Calculated properties

Zr₈Pt₂CuNi in I4/mmm | MACE-MPA-0 (machine-learned potential) | cell volume per atom: 20 Å³/atom
L12 TiPt3 in Pm-3m, -2% uniaxial strain along [111] | EAM (force field) | cell volume per atom: 15 Å³/atom; vs experimental value: unstrained TiPt3 (Pm-3m): volume = 14.80 Å³/atom (diffraction)
Pb₆S₂Se₃Te in P2/m | PBEsol | cell volume per atom: 28 Å³/atom
V₂NiSi₂ in P4/mbm | r2SCAN+rVV10 | cell volume per atom: 12 Å³/atom
Na₂Ga₂OSe₃ in C2 | HSE06 | cell volume per atom: 23 Å³/atom
Cs2HgSiSe4 in I-42m | HISS | cell volume per atom: 32 Å³/atom
HfTeH₂ in R3m | PBEsol+D3(BJ)+SOC | cell volume per atom: 13 Å³/atom
EuSb₂O₄I in P4/mmm | HSE06 | cell volume per atom: 18 Å³/atom
In₅GaAs₂P₄ in C2 | PBEsol | cell volume per atom: 25 Å³/atom
Ba₂TaNO₃ in Cmcm | PBEsol | cell volume per atom: 16 Å³/atom
hcp Al in P63/mmc, -0.8% uniaxial strain along [0001] | vdW-DF3-opt1 | cell volume per atom: 16 Å³/atom; vs experimental value: unstrained Al (Fm-3m): volume = 16.60 Å³/atom (diffraction)
In3Ga3SbAs5 in Pmm2 | r2SCAN | cell volume per atom: 27 Å³/atom